| compound | symmetry | case | lab value | theory | volume [Å³/atom] |
|---|---|---|---|---|---|
| ordered YNi$_2$Sn$_{0.5}$Si$_{1.5}$ | Amm2 | - | - | PET-OMat-S (machine-learned potential) | 16 |
| Ag$_3$AsS$_2$Te$_2$ | C2 | - | - | PBEsol | 24 |
| Y$_2$SbTe | R$\bar{3}$m | - | - | LDA | 28 |
| K$_3$InP$_2$ | Ibam | - | - | r2SCAN | 32 |
| NaInSe2 | R-3m | - | volume = 23.79 Å³/atom (diffraction) | PBEsol+D3(BJ) | 23 |
| Hf3TiRh4Sb4 | P-43m | - | - | r2SCAN | 20 |
| ordered MoSb$_{0.5}$P$_{0.5}$ | Pmn2$_1$ | - | - | PET-MAD-S 1.6 (machine-learned potential) | 17 |
| InGaSb2 | R3m | - | - | r2SCAN | 32 |
| TiMoGe$_2$Si$_2$ | Amm2 | -2% axial strain in the [001] direction | - | r2SCAN | 14 |
| Zr2HfN | P63/mmc | - | - | HSE06 | 18 |
| Ta6RuCo | Pm-3 | - | - | PET-OMat-S (machine-learned potential) | 17 |
| LaCuSeTe | R$\bar{3}$m | - | - | MACE-MPA-0 (machine-learned potential) | 27 |
| AgH$_3$NBr | P2$_1$/m | - | volume = 13.75 Å³/atom (100 K, diffraction) | r2SCAN | 14 |
| ZrNiCuAl | P$\bar{6}$m2 | - | - | PBEsol | 15 |
| Zr3N2S | P63/mmc | - | - | MACE-MPA-0 (machine-learned potential) | 14 |
| ordered Ge$_{0.5}$SiSn$_{0.5}$C | I$\bar{4}$m2 | - | - | HISS | 15 |
| C15 YNi$_2$ | - | - | volume = 15.26 Å³/atom (diffraction) | HSEsol | 15 |
| MoWAl | Cmcm | - | - | PET-OMat-S (machine-learned potential) | 16 |
| ZrMo$_4$ | R$\bar{3}$m | - | - | r2SCAN | 17 |
| YZr2Ni2 | I4/mmm | - | - | PBEsol | 19 |
| ordered InSe$_{0.75}$S$_{0.25}$ | Cm | - | - | HSE06+D3(BJ) | 27 |
| Ti2CuAl3 | R-3m | - | - | PBEsol | 15 |
| K$_2$Li$_2$SrP$_2$ | R$\bar{3}$m | - | - | PBEsol | 30 |
| In7As2Bi5 | R3m | - | - | PBEsol | 35 |
| ordered Zn$_{0.25}$Cd$_{0.75}$Se$_{0.25}$S$_{0.5}$Te$_{0.25}$ | Cm | - | - | r2SCAN+D3(BJ)-ATM | 27 |
| Co4Sb3AsS4 | P1 | - | - | MS1 | 16 |
| ordered LaAlTe$_{0.5}$Se$_{1.5}$ | Pm | - | - | r2SCAN+SOC | 26 |
| ordered Na$_{0.25}$Li$_{0.75}$Cl$_{0.75}$Br$_{0.25}$ | Pm$\bar{3}$m | - | - | BEEF-vdW | 20 |
| ordered Hf$_{0.25}$Ti$_{0.75}$GaSb | I4mm | - | - | HISS | 20 |
| CuC$_2$N$_3$ | Cmcm | - | - | rVV10 | 13 |
| Al$_2$Te$_3$ | Imm2 | - | - | LDA | 30 |
| PoGa$_2$S$_4$ | I4/m | - | - | r2SCAN | 25 |